L21 CeCu2In, (110) slab by r²SCAN → work function 3.06 eV
CsCu2In9 (space group P6/mmm), face: (0 0 1) by a learned potential, on slabs that it relaxed and DFT didn't → mean surface energy of the equilibrium shape, from slabs that a learned potential relaxed and DFT didn't 0.54 J/m², share of the equilibrium shape on its main form of face, from slabs that a learned potential relaxed and DFT didn't 43 %, flatness of the equilibrium shape, from slabs that a learned potential relaxed and DFT didn't 1, elongation of the equilibrium shape, from slabs that a learned potential relaxed and DFT didn't 1.15, sphericity of the equilibrium shape, from slabs that a learned potential relaxed and DFT didn't 0.95, share of the equilibrium shape on {001}, from slabs that a learned potential relaxed and DFT didn't 7.7 %
MnFe4Al (space group P-1) by r²SCAN → formation energy -0.08 eV/atom
Np2NiIr3 (space group R-3m) by r²SCAN → shear modulus 79 GPa, Young's modulus 209 GPa
Ca3Ni8In4 (space group P63mc) by GGA-PBEsol → theoretical band gap 0.00 eV
C3O2S2F4 (space group P21/c) by DD-RSH-CAM → theoretical band gap 7.52 eV
SnIrSe (space group Pbca) by r²SCAN → density 10.75 g/cm³, energy above competing phases 45 meV/atom, cohesive energy 4.73 eV/atom
Sr2Si5N8 (space group Pmn21) by G0W0 from r2SCAN, before the exciton → theoretical band gap by G0W0, before the exciton 5.10 eV
Ba(VO)2(AsO4)2 (space group Cc) by r2SCAN+U → theoretical least direct gap 2.23 eV, theoretical band gap with spin-orbit coupling 2.21 eV
Chevrel phase ErMo6S8, (11-20) slab by r²SCAN → surface energy 0.56 J/m2
ZrSn2O6 (space group P-31m) by r²SCAN → density 6.41 g/cm³, energy above competing phases 99 meV/atom, cohesive energy 5.64 eV/atom
Ca3Al2O6 (space group I4/mmm) by a hybrid's calculation of manganese's light (HSE06 ΔSCF on r2SCAN+U's structure, scaled to measurement) → energy of Mn²⁺'s emission 1.588 eV
Bi3AsSe3 (space group P21/m) by HSE (remark: without spin-orbit coupling) → theoretical band gap 0.68 eV
Zn2BeTe3 (space group Cc), (010) slab by r2SCAN+rVV10 → semilocal ionisation energy 5.39 eV, semilocal electron affinity 3.04 eV
Sc2Zr3N4 (space group C2/m) by r2SCAN+rVV10 → shear modulus 134 GPa, Young's modulus 329 GPa
perovskite EuMnO3 by r²SCAN → formation energy -2.75 eV/atom
Na2PdF5 (space group P21/c) by HSE → theoretical least direct gap 3.19 eV, theoretical band gap with spin-orbit coupling 3.01 eV
HgAl2Se2 (space group R-3m) by HSE → theoretical band gap 1.80 eV
EuIrGa3 (space group Pm-3m) by r²SCAN → volume 18.1 Å³/atom
LiSbTe2 (space group R-3m) by r2SCAN+rVV10 → density 5.67 g/cm³, energy above competing phases 21 meV/atom, cohesive energy 2.86 eV/atom
HfZr3N4 (space group R-3m) by GGA-PBEsol → formation energy -1.92 eV/atom
MgGa2GeN4 (space group I-42m) by HSE06 (on a learned potential's structures, which DFT didn't relax again where its forces were small, with any size correction from that potential's own relaxations, and in HSE06's lattice) → migration barrier for interstitial Cu along the easiest path, by HSE06 1.058 eV
orthorhombic LaYO3 (space group Pnma) by HSE → theoretical least direct gap 6.33 eV, theoretical band gap with spin-orbit coupling 6.31 eV
RbK2BiSe3 (space group P213) by HSE → theoretical band gap 2.99 eV
Cu10Sb3 (space group P63/m), (21-30) slab by r²SCAN → surface energy 0.73 J/m2
NaP (space group P212121) by HSE → theoretical band gap 1.59 eV
LaNb2O6 (space group P-1) by r²SCAN → shear modulus 48 GPa, Young's modulus 128 GPa
FeGeSi30 (space group P1), point defect Cd_i by r2SCAN, against HSE06's band edges → defect's donor level, below the conduction-band bottom 0.53 eV, defect's deepest level, from the nearer band edge 0.53 eV
Mg2SCl2 (space group P-3m1) by r²SCAN → formation energy -1.97 eV/atom
Ba2YBiO6 (space group R-3) by r²SCAN → volume 15.9 Å³/atom; vs measured: Ba2YBiO6 (Fm-3m): volume 15.73 Å³/atom (diffraction)
MgCu2Ga3 (space group Immm) by r²SCAN → density 6.43 g/cm³, energy above competing phases 57 meV/atom, cohesive energy 3.12 eV/atom, states at Fermi level 0.28 per eV per atom
Sc3TaN4 (space group Cmmm), (201) surface by r2SCAN+rVV10 → work function 2.18 eV